DFT results

[PET-OMat-S (machine-learned potential)] AlScLa₂O₆ in R-3 (remark: without LO-TO splitting): highest Γ-point phonon frequency = 695 1/cm
[DFT-PBEsol] TaWMo2C4 in P2/m: incompressibility = 361 GPa
[DFT-HSE06] ordered Ba₁.₅Sr₀.₅Ag₂Se₃ in Cm, (100) in-plane biaxial strain of -1%: maximum first-shell Sr–neighbour separation r_max = 3.202 Å, strain component in the direction normal to (100) = 0.882 %
[vdW-DF-cx] Nb2PtAl3 in P63/mmc: E_f = -0.6 eV per atom
[DFT-HSE06] LuOH in R-3m (remark: without LO-TO splitting): highest Γ-point phonon frequency = 1185 1/cm
[MACE-MPA-0 (machine-learned potential)] Pt₂CaGe₂ in I4/mmm: V/N = 19 Å^3/atom
[HSE12] InAlS2 in C2/c: theoretical band gap = 1.0 eV
[PET-OMAD-S (machine-learned potential)] ordered GaP₀.₂₅As₀.₅Sb₀.₂₅ in Amm2: GH = 35.86 GPa, VRH Young's modulus = 89.97 GPa, νH = 0.254, HV (empirical estimate) = 5.415 GPa, longitudinal wave velocity of the polycrystalline aggregate = 4.596 km/s, S-wave velocity of the polycrystalline material = 2.638 km/s
[PET-MAD-S 1.6 (machine-learned potential)] ordered MgSn₀.₅Ge₀.₅As₂ in I-4, with the lattice vectors of Cd₂SnGeAs₄ (remark: without LO-TO splitting): highest Γ-point phonon frequency = 290 1/cm
[DFT-PBEsol] zincblende zinc sulphide, +2% axial strain along [001] at fixed cross-section (remark: without LO-TO splitting): highest Γ-point phonon frequency = 271 1/cm [experiment: unstrained ZnS (F-43m): highest zone-centre phonon 277.5 cm⁻¹ (16 K, Raman scattering)]
[r2SCAN+D3(BJ)] germanium(IV) sulfide in Pna2₁: theoretical band gap = 2.8 eV [experiment: GeS2 (amorphous): optical gap 3.07 eV]
[r2SCAN+SOC] AgRbSeTe₂ in C2/c: DOS within ~0.4 eV of EF = 0.225 states/eV per atom
[DFT-HSE06] ordered K₀.₂Na₀.₈F in R-3m: V/N = 14 Å^3/atom
[DFT-PBEsol] InAu₃Sc₄ in R-3m: incompressibility = 105 GPa
[DFT (LDA)] Ga₂ZnGeO₆ in P-3m1: single-crystal elastic constant C44 = 31.34 GPa, νH = 0.293
[Stillinger-Weber (force field)] Cd₃SSeTe in Cm: incompressibility = 51 GPa